Calculations on trigonal LaAg3Sb2 (P-3m1) with SOGGA (remark: without LO-TO splitting) yield a top zone-centre optical mode of 157 cm^-1. Calculations on PtPdSi4 (R-3m) with PET-OMat-S (machine-learned potential) (remark: without LO-TO splitting) yield a top zone-centre optical mode of 347 cm^-1. Calculations on tetragonal ordered Zn0.2Hg0.8Se0.4Te0.6 (I-4m2) (+1% (001) biaxial strain) with SOGGA yield an E_strain of 0.797 meV/atom and an avg. in-plane stress (+ = tension) of 0.428 GPa. With PBEsol, we obtain for hexagonal Ti3GaN2 (P6_3/mmc) (at p = 5 GPa) a mean atomic volume of 11.3 Å³/atom. Calculations on monoclinic Pb2BeSnTe4 (P2/m) with HSE06 yield a calculated energy band gap of 0.00 eV. With AM05, we obtain for B2 VRu (Pm-3m) ([111] axis strained uniaxially by +1.2%) a DOS near EF (about ±0.2 eV) of 1.616 states/eV per atom, a ⟨vF⟩ of 3.072 10⁵ m/s, an E_strain of 1.672 meV/atom and a tension-positive uniaxial stress of 3.459 GPa. Calculations on triclinic C12H16Cl2AuN4O2 (P-1) (-0.8% (001) biaxial strain) with rVV10 (remark: doubtful: the average over energy may be far from the value at the Fermi level itself, and can even change the other way) yield a DOS near EF (about ±0.4 eV) of 0.074 states/eV per atom. Calculations on orthorhombic Co5Ga6 (Immm) with PET-OMat-S (machine-learned potential) yield a ΔEf of -0.27 eV/atom. Calculations on tetragonal PuCu2Si2 (I4/mmm) with r²SCAN+SOC yield a calculated energy band gap of 0.00 eV. Calculations on NaBaVF6 (P312) (-0.5% biaxial strain in the (0001) plane) with SevenNet-l3i5 (machine-learned potential) yield a mean atomic volume of 17.2 Å³/atom. Calculations on cubic Nb7Ru (Im-3m) with HISS yield a DOS near EF (about ±0.2 eV) of 0.933 states/eV per atom. With HSE06+D3(BJ), we obtain for CH3F2NOS (P-1) an average electron effective mass of 1.01 m₀. Calculations on orthorhombic Al4B3P7 (Imm2) with r2SCAN yield a hole effective mass (harmonic mean over directions) of 0.320 m₀, an isotropic shear modulus μ (Hill approximation) of 77.53 GPa, a VRH-averaged elastic modulus E of 189.2 GPa, a Voigt-Reuss-Hill Poisson ratio ν_VRH of 0.221 and an empirically estimated Vickers hardness of 11.71 GPa. In the lab, C26H10N4 (P-1) at ambient pressure shows a volume of 12.45 Å³/atom (100 K, diffraction). Calculations on triclinic C26H10N4 (P-1) (at p = 6 GPa) with r²SCAN+D3(BJ) yield a mean atomic volume of 8.5 Å³/atom. With PBEsol, we obtain for orthorhombic Nb2FeCoNi2GaAl (Pmm2) a mean atomic volume of 12.8 Å³/atom. With r²SCAN+rVV10, we obtain for trigonal ordered VSnS3.5Se0.5 (P3m1) (in the Nb2Sn2S7Se lattice) a calculated energy band gap of 0.00 eV. Measurements on unstrained YSi2 (phase not stated) find a band gap of 0 eV (metallic, no gap). With HSE06, we obtain for monoclinic YSi2 (yttrium disilicide) (C2/c) (in the NpSi2 lattice) a calculated energy band gap of 0.00 eV. Calculations on triclinic KB3S5 (P1) with r2SCAN yield a mean atomic volume of 20.8 Å³/atom. With PET-OMat-S+D3(BJ) (machine-learned potential), we obtain for monoclinic Sr2Ni3O8 (C2/m) an isotropic shear modulus μ (Hill approximation) of 39.87 GPa, a VRH-averaged elastic modulus E of 106.4 GPa, a Voigt-Reuss-Hill Poisson ratio ν_VRH of 0.335, a polycrystalline longitudinal sound velocity of 5.634 km s⁻¹, a transverse elastic wave velocity in the polycrystal of 2.808 km s⁻¹ and an elastic Debye temperature θD of 408.5 K. Calculations on rhombohedral Ga2SnI6 (R3) with PBEsol+D3(BJ) (remark: doubtful: it includes the strain energy of another functional's geometry) yield a ΔEf of -0.87 eV/atom. Calculations on trigonal HfZrVSe6 (P3m1) with HSE06 yield a net spin moment of 0.22 Bohr magnetons per atom. Calculations on trigonal ordered Mg0.25Cd0.25Hg0.5Se (P3m1) (ordered, space group P3m1, 40% unlike pairs) with HSE06 yield an energy measured from that of the P3m1 ordering with an unlike-pair fraction of 20% of 2.073 meV/atom. With PBEsol+SOC, we obtain for Sc2InTe (R-3m) (remark: doubtful: it includes the strain energy of another functional's geometry) a ΔEf of -0.72 eV/atom. With LDA, we obtain for orthorhombic AgBiF4 (Pmn2_1) a mean atomic volume of 13.3 Å³/atom. Calculations on monoclinic Li7Ni3 (C2/m) with r2SCAN yield a DOS near EF (about ±0.2 eV) of 0.504 states/eV per atom. Calculations on CrMoO6 (P4/mmm) (at 7.5 GPa) with PBEsol yield a mean atomic volume of 12.2 Å³/atom. Calculations on orthorhombic Cd2SnO4 (cadmium stannate) (Pbam) with SevenNet-l3i5 (machine-learned potential) yield a bulk modulus B0 of 134 GPa. With r2SCAN, we obtain for rhombohedral Mg4PdHg2 (R-3m) a density of 7.075 g cm⁻³, an average nearest-neighbor distance ⟨dNN⟩ of 2.810 angstrom, a lattice constant a of 4.660 angstrom, a lattice parameter c of 22.64 angstrom and an average Hg-site bond length (11 nearest neighbors) of 2.970 angstrom. Calculations on IrP (Pnma) with PBEsol yield a DOS near EF (about ±0.4 eV) of 0.365 states/eV per atom. With GFN1-xTB (tight binding), we obtain for cubic SnSi2 (Fm-3m) a mean atomic volume of 21.8 Å³/atom. With MACE-MPA-0 (machine-learned potential), we obtain for tetragonal Fe2PtNi9 (P4/mmm) (remark: without LO-TO splitting) a top zone-centre optical mode of 257 cm^-1. Calculations on rhombohedral ordered Cd0.5Hg0.5S0.5Se0.5 (R3m) with PET-OMat-S (machine-learned potential) yield an isotropic shear modulus μ (Hill approximation) of 15.69 GPa, a VRH-averaged elastic modulus E of 42.29 GPa, an elastic constant C11 of 72.02 GPa, an elastic constant C12 of 34.98 GPa, an elastic constant C13 of 31.43 GPa and an elastic constant C33 of 77.64 GPa.